Q: What does DFT (r2SCAN) give for tetragonal BiSO (I4/mmm)?
A: The mean electron mass is 0.35 electron masses.

Q: What does SevenNet-l3i5 (machine-learned potential) give for Sr2Bi2O2Te3 (C2/m)?
A: The lowest optical phonon at the zone centre (negative if imaginary) is 34.75 cm⁻¹.

Task: estimate the HSE06+D3(BJ) result for monoclinic WSeTe (C2/m).
Answer: calculated band gap 0.00 eV

Q: What does rVV10 give for cubic CrAu3 (Pm-3m)?
A: The lowest optical phonon at the zone centre (negative if imaginary) is 75.03 cm⁻¹.

Q: What does hybrid DFT (HSE06) give for tetragonal GePb2C2Sn (I-4m2)?
A: The lowest optical phonon at the zone centre (negative if imaginary) is 43.43 cm⁻¹.

Task: estimate the DFT (PBEsol) result for orthorhombic Au3NbSe2Te2 (Cmm2) (remark: doubtful).
Answer: static permittivity 10.9

Q: What does DFT (PBEsol) give for tetragonal Mn3Pt (P4mm) (remark: not the ground state)?
A: The density of states within about 0.4 eV of the Fermi level is 1.080 states/eV per atom, the highest zone-centre vibration of the computed cell is 276.4 cm⁻¹ and the largest spin moment on one atom is 2.297 μB.
In experiments on Mn3Pt (Pm-3m), the ordered moment is 3 μB (for Mn, 77 K, neutron powder diffraction).

Task: estimate the evGW@r2SCAN result for trigonal CsHgBiF6 (P3).
Answer: calculated band gap 5.85 eV